DFT results

| Crystal | Space group | System | Theory | Remark | Result | expt. |
|---|---|---|---|---|---|---|
| Al₄In₃P₆As | R3m | - | optB88-vdW | - | calculated direct gap Eg,dir 1.359 eV | - |
| Ga₅P₄Sb | I4̄m2 | at the lattice parameters of In₅P₄Sb | PBEsol+D3(BJ) | - | calculated band-gap energy 0.00 eV | - |
| Al₂RhNi | R3m | at the lattice parameters of NiAgAl₂ | hybrid DFT (HSE06) | - | density of states within about 0.2 eV of the Fermi energy 0.410 states/eV per atom; average Fermi velocity 5.649 10⁵ m/s | - |
| Al₃AgTi₂ | Cmmm | - | DFT (r2SCAN) | - | mass density 4.914 g cm⁻³; average nearest-neighbor distance ⟨dNN⟩ 2.772 Å; cell length a 3.786 Å; b-axis lattice constant 12.36 Å; cell parameter along the c axis 4.111 Å; mean distance d_avg of the 12 nearest atoms from the Ag site 2.845 Å | - |
| KNaMg2As2 | P4mm | - | DFT (r2SCAN) | - | cell length a 4.478 Å; cell parameter along the c axis 7.489 Å; mass density 2.880 g cm⁻³; average nearest-neighbor distance ⟨dNN⟩ 2.897 Å | - |
| SnCd₂SiP₄ | I4̄ | biaxial ε∥ = +2.4%, (110) plane | DFT (PBEsol) | - | lowest Γ-point phonon frequency excluding acoustic modes (imaginary reported as negative) 61.24 1/cm | - |
| Zn₂HgCa₃Te₆ | P3m1 | - | rSCAN | doubtful: it includes the strain energy of another functional's geometry | E_form -0.95 eV per atom | - |
| MgYIr2In2 | P-3m1 | - | hybrid DFT (HSE06) | - | calculated band-gap energy 0.00 eV | - |
| Zr4SeS3 | I4mm | - | DFT (r2SCAN) | - | density of states within about 0.4 eV of the Fermi energy 0.586 states/eV per atom; maximum zone-centre phonon frequency ω_max of the modelled cell 319.6 1/cm | - |
| RhTi₂ | I4/mmm | biaxially strained by +1% in the (100) plane, cell otherwise fixed | r2SCAN+D3(BJ)-ATM | - | density of states within about 0.2 eV of the Fermi energy 0.444 states/eV per atom; average Fermi velocity 4.237 10⁵ m/s; elastic strain energy 3.779 meV per atom; mean in-plane stress σ∥ (positive = tensile) 3.935 GPa | - |
| RuWNbC₃ | Cm | - | DFT (PBEsol) | - | E_form -0.06 eV per atom | - |
| Sc2Al3 | P4/m | - | DFT (PBEsol) | - | ρ(300 K) 42.7 μΩ·cm | - |
| TiIrPtNi | Pmmm | - | DFT (r2SCAN) | doubtful: the cells may be in different spin or electronic states, so their differences needn't come from the stated change | density of states within about 0.2 eV of the Fermi energy 0.759 states/eV per atom; average Fermi velocity 2.837 10⁵ m/s | - |
| zinc-blende BP | F-43m | - | optB88-vdW | without LO-TO splitting | highest phonon wavenumber at q = 0 (without LO–TO splitting) 806 1/cm | highest zone-centre phonon = 794 cm⁻¹ (zinc blende, 300 K, Raman scattering) |
| MoV₄Zr | F4̄3m | - | GAM | - | lowest Γ-point phonon frequency excluding acoustic modes (imaginary reported as negative) 171.8 1/cm | - |
| ZnHgTe₂ | P4̄m2 | biaxially strained by +3% in the (001) plane, cell otherwise fixed | DFT (r2SCAN) | - | elastic strain energy 15.71 meV per atom; mean in-plane stress σ∥ (positive = tensile) 2.525 GPa | - |
| GeSe | P3m1 | at the lattice parameters of GeS | rVV10 | without LO-TO splitting | highest phonon wavenumber at q = 0 (without LO–TO splitting) 247 1/cm | unstrained GeSe (gamma, hexagonal layered, P63mc): highest zone-centre phonon = 269 cm⁻¹ (Raman spectroscopy) |
| NiBa | P6₃/mmc | - | MACE-MPA-0 (machine-learned potential) | without LO-TO splitting | highest phonon wavenumber at q = 0 (without LO–TO splitting) 212 1/cm | - |
| Cs2RbTlF4 | P2/m | - | DFT (PBEsol) | - | E_form -2.40 eV per atom | - |
| IrO₂ | P4₂/mnm | +1.5% strain applied along the [001] axis | DFT (PBEsol) | - | out-of-plane (c-axis) ρλ product 15.02 10⁻¹⁶ Ω m²; elastic strain energy 3.847 meV per atom; σ (uniaxial, tension positive) 7.881 GPa | - |
| TaAlSrBaO₆ | F4̄3m | - | DFT (PBEsol) | - | me* 0.80 m₀ | - |
| AlSiCN | P3m1 | - | DFT (PBEsol) | - | volume per atom 10.4 Å^3/atom | - |
| BaSiN₂ | I4̄2d | biaxial ε∥ = +1.6%, (110) plane | GW (G₀W₀@r2SCAN) | - | calculated direct gap Eg,dir 3.698 eV | unstrained BaSiN2 (Cmce): optical gap = 4.1 eV (roughly, at an unstated temperature) |
| GaAu₂Ti | P6₃/mmc | - | DFT (r2SCAN) | - | E_form -0.29 eV per atom | - |
| InS | R3̄m | biaxial ε∥ = -3%, (0001) plane | B1WC | - | calculated band-gap energy 2.19 eV | unstrained InS (orthorhombic, Pnnm): band gap = 2.07 eV (4.2 K) |
| MgSb2O6 | C2/m | - | SevenNet-l3i5 (machine-learned potential) | - | lowest Γ-point phonon frequency excluding acoustic modes (imaginary reported as negative) -70.50 1/cm | - |
| CaSr₇As₄ | R3m | at the lattice parameters of Sr₇CaP₄ | DFT (r2SCAN) | - | lowest Γ-point phonon frequency excluding acoustic modes (imaginary reported as negative) 51.39 1/cm | - |
| PtMn₂Ge | P4/mmm | - | DFT (PBEsol) | - | E_form -0.22 eV per atom | - |
| SrLiAs | P4/nmm | at the lattice parameters of LiSrP | hybrid DFT (HSE06) | - | calculated direct gap Eg,dir 1.312 eV | - |
| Cd₂MgO₃ | P3̄m1 | - | hybrid DFT (HSE06) | - | calculated band-gap energy 2.04 eV | - |
| HgNiYGe₂ | I4̄m2 | at the lattice parameters of YNiHgSi₂ | hybrid DFT (HSE06) | - | lowest Γ-point phonon frequency excluding acoustic modes (imaginary reported as negative) 39.00 1/cm | - |
| BiSbO₄ | I4₁/a | at the lattice parameters of BiVO₄ | hybrid DFT (HSE06) | - | lowest Γ-point phonon frequency excluding acoustic modes (imaginary reported as negative) 53.59 1/cm | - |